Simulation summary

Calculations on C2FeP2Ru3Sc2 (Cm) (+0.8% (100) biaxial strain) with PET-MAD-S 1.6 (machine-learned potential) yield a cell volume per atom of 13 A^3/atom.
Calculations on ε-Cu3Sn (Pmmn) (+2.4% axial strain in the [010] direction) with PBEsol yield a N(E) within ~0.2 eV of E_F of 0.262 states/eV per atom, a ΔE vs. the undeformed cell of 2.188 meV/atom and a uniaxial stress (tension positive) of 2.256 GPa.
Calculations on ordered HgS0.25Se0.5Te0.25 (C2) with PET-OMAD-S (machine-learned potential) yield a formation energy of -0.2 eV per atom.
With PBEsol0, we obtain for GaN6Sc5 (P4/mmm) (cell parameters taken from Sc5InN6) a calculated lowest direct band-gap energy E_dir of 1.816 eV.
Calculations on CH2ClI (Pna21) (at 4 GPa) with rVV10 yield a lowest zone-center optical phonon frequency (negative if imaginary) of 20.53 cm⁻¹.
With r2SCAN, we obtain for BaCuScSe3 (Cmcm) (-3% axial strain in the [100] direction) a cell volume per atom of 24 A^3/atom.
With HSE06, we obtain for AgAl3Au2In (Amm2) (cell parameters taken from AgCu2Al3In) a calculated energy gap of 0.0 eV.
Calculations on MgO3Pd2 (C2/m) (cell parameters taken from MgNi2O3) with PBEsol+DMFT yield a calculated energy gap of 0.0 eV.
Calculations on UZr2O6 (C2/m) with r2SCAN yield a total magnetic moment per atom of 0.2 Bohr magnetons per atom.
With PBEsol, we obtain for BC3Co8 (C2/m) ((001)-layered antiferromagnetic order) (remark: doubtful) a total magnetic moment per atom of 0.1 Bohr magnetons per atom.
Calculations on CNb2Si2Y2 (C2/m) with optB88-vdW yield a N(E) within ~0.2 eV of E_F of 0.676 states/eV per atom.
With r2SCAN+D3(BJ), we obtain for C6H4BrNO (P21) (remark: doubtful) an electron effective mass m* of 3.86 mₑ.
With HSE06+D3, we obtain for ordered Sn0.8Ge0.2S0.8Se1.2 (P3m1) (+3.6% axial strain in the [0001] direction) a calculated energy gap of 0.6 eV.
Calculations on ordered Mg0.25Hg0.75Se0.75Te0.25 (P3m1) (+3% (11-20) biaxial strain) with LAK yield a cell volume per atom of 33 A^3/atom.
With r2SCAN, we obtain for AlNiTi6 (Pm-3) (+1% (001) biaxial strain) a cell volume per atom of 16 A^3/atom.
With PBEsol, we obtain for calcium bismuth tantalate (I4/mmm) a median optical excitation energy of 6.139 eV.
Calculations on Li2CaAsP (Cm) with r2SCAN yield a N(E) within ~0.4 eV of E_F of 0.107 states/eV per atom and an energy relative to the I4mm ordering of -3.486 meV/atom.
Calculations on LaLi6Sc (P4/mmm) (cell parameters taken from Mg6LaSc) with r2SCAN yield a N(E) within ~0.2 eV of E_F of 1.274 states/eV per atom.
As measured, Mo2N (I41/amd) has a volume of 11.76 Å³/atom (diffraction). With r2SCAN, we obtain for Mo2N (I41/amd) a cell volume per atom of 12 A^3/atom.
Calculations on GaN2NiTi4 (P-6m2) with PBEsol yield a N(E) within ~0.2 eV of E_F of 0.715 states/eV per atom.
Calculations on AlCo2NiPt2 (C2/m) (+3% strain along [001], no Poisson relaxation) with PBEsol yield a mean NN distance of 2.561 Å, a min. Al–1NN distance of 2.540 Å and a longest Al–X distance (X = first-shell neighbor) of 2.686 Å.
With r2SCAN, we obtain for CuLi7 (Cmmm) a cell volume per atom of 18 A^3/atom.
With TM, we obtain for Al5Ni4Ti (P4/mmm) (-2% (001) biaxial strain) a calculated energy gap of 0.0 eV.
Calculations on Ir2NbRu (Cmcm) with r2SCAN yield a N(E) within ~0.2 eV of E_F of 0.641 states/eV per atom.
With vdW-DF2, we obtain for TiV2MoO6 (R3) (remark: doubtful: it includes the strain energy of another functional's geometry) a formation energy of -2.6 eV per atom.
With r2SCAN, we obtain for Ag2Se2SnTe (Cmc21) a cell volume per atom of 30 A^3/atom.
With HSE06, we obtain for Li2MnSnSe4 (I-4) (+3% biaxial strain in the (110) plane, other dimensions held) a maximum spin magnetic moment on a single atom of 4.489 μB.
With HSE06, we obtain for Ba6Ni5O15 (R32) (at 3 GPa) a calculated energy gap of 2.4 eV.
Calculations on Hf2PtS2Se4 (Cm) (-1% axial strain in the [001] direction) with rev-vdW-DF2 yield a cell volume per atom of 23 A^3/atom.
With LDA, we obtain for copper peroxide (R-3m) a lowest zone-center optical phonon frequency (negative if imaginary) of 273.1 cm⁻¹.
Calculations on CrFe5Ni (R3m) with r2SCAN (remark: doubtful) yield a N(E) within ~0.2 eV of E_F of 0.971 states/eV per atom, a near-E_F spin polarization of -43.97 % and a maximum spin magnetic moment on a single atom of 2.974 μB.
Experiment gives Kr (solid, Fm-3m) at ambient pressure a band gap of 11.6 eV (single crystal). Calculations on krypton (Fm-3m) (at 2 GPa) with HISS yield a calculated energy gap of 9.5 eV.